crystal, symmetry, case, method, remark, calculated energy band gap [eV], measured
tetragonal AlAsInP, #115, -, M06-SX, -, 1.88, -
monoclinic Al₂In₂P₃Sb, #8, -, B1WC, -, 1.44, -
Ca2SbN3, C2/c, -, mBEEF, -, 1.91, -
hexagonal LiO, P63/mmc, -, DFT (r2SCAN), -, 2.83, "optical gap 3.0 eV (powder, 295 K, UV/Vis diffuse reflectance)"
orthorhombic TeTi₃, #63, -, hybrid DFT (HSE06), -, 0.00, -
A15 AuTa₃, -, [001] axis strained uniaxially by +1%, HSE12s, -, 0.00, "unstrained AuTa3 (A15, Pm-3n): band gap 0 eV (a metal, no gap)"
Hf2CoZnGe2, P3m1, -, r2SCAN-L, -, 0.00, -
tetragonal BrInO₄P₂, #123, -, DFT (r2SCAN), -, 0.00, -
trigonal Ga₂LaSi₂Y, #164, with the lattice vectors of LaYGa₂Al₂, hybrid DFT (HSE06), -, 0.00, -
hexagonal CoHfP, #187, -, DFT (PBEsol), -, 0.00, -
famatinite-type AsCu₃Se₄, -, [001] axis strained uniaxially by -0.8%, HISS, doubtful, 0.97, unstrained AsCu3Se4 (I-42m): band gap 0.88 eV (298 K)
trigonal CsKNaSb, #164, [112̄0] axis strained uniaxially by -3%, rMGGAC, -, 1.25, -
hexagonal Al₂Mn, #191, -, PBEsol+SOC, not the ground state, 0.00, -
orthorhombic tellurium dioxide (TeO₂), #43, -, WC, -, 3.17, TeO2 (amorphous): optical gap 3.79 eV (bulk glass)
triclinic CdCu₂GeS₂Se₂, #1, -, PBEsol+D3, -, 0.19, -
tetragonal O₄PtTi, #109, with the lattice vectors of SnPtO₄, DD-r2SCANH, -, 1.85, -
monoclinic GeMg₄Si₃Sr₄, #6, -, DFT (LDA), -, 0.00, -
zinc-blende cadmium sulphide, -, -, SCAN0, -, 2.98, "band gap 2.4 eV (zincblende, 300 K, direct)"
triclinic selenium disulfide (SeS₂), #1, -, HSE06+D3, -, 2.82, -
In5NSb4, I-4, -, optPBE-vdW, -, 0.00, -
trigonal AsGa₄P₂Sb, #156, -, M06-2X, -, 2.77, -
Cu3Ga3SiSe8, P-4, -, r2SCAN+SOC, -, 1.17, -
hexagonal krypton (Kr), #194, at a pressure of 3 GPa, rVV10, -, 7.02, "Kr (solid, Fm-3m) at ambient pressure: band gap 11.6 eV (single crystal)"
rhombohedral Hg₄SSe₂Te, #160, with the lattice vectors of Cd₄SSe₂Te, hybrid DFT (HSE06), -, 0.00, -